First-principles data

Crystal	Space group	System	Method	Remark	V/N [Å³ per atom]	observed
cubic La2 Si1 Zn1	No. 225	-	MS0	-	25.4	-
trigonal Ba3 Ca1 Fe2 O9	No. 164	-	r2SCAN	not the ground state	13.1	-
TaMoN2	P321	-	HSE06	-	10.9	-
CdI2-type SnSe2	-	-	r²SCAN+rVV10	-	26.3	volume 25.74 Å³/atom (diffraction)
CaSnPbTe3	Imm2	-	r2SCAN	-	33.5	-
orthorhombic Mo1 V1	No. 65	-	PBEsol	-	14.1	-
orthorhombic P2 Sc1 Y2 Zr1	No. 71	-	LDA	-	19.6	-
Ag3VTe4	P-43m	-	AM05	-	32.4	-
monoclinic ordered BaAl0.5In1.5Se2Te2	No. 6	-	PET-MAD-S 1.6 (machine-learned potential)	-	35.0	-
brownmillerite Sr2In2O5	No. 46	under biaxial strain of +1.2% in the (100) plane	PBEsol	-	15.6	unstrained Sr2In2O5 (Ima2): volume 15.46 Å³/atom (diffraction)
trigonal Ba5 O15 Ta4	No. 164	-	r2SCAN	-	14.4	volume 14.23 Å³/atom (diffraction)
half-Heusler ScPtSb	F-43m	-3% biaxial strain in the (110) plane	r2SCAN	-	20.6	-
Nb	-	[001] axis strained uniaxially by -1.5%	BLYP	-	18.7	unstrained Nb (Im-3m): volume 17.98 Å³/atom (diffraction)
tetragonal Ba1 Ge1 P1 Ru2	No. 107	-	LDA	-	19.2	-
orthorhombic Co1 Mo4 Nb1	No. 35	under biaxial strain of +2.4% in the (001) plane	PBEsol	-	15.1	-
tetragonal Be1 Ge1 K2 Te4	No. 82	-	rSCAN	-	33.8	-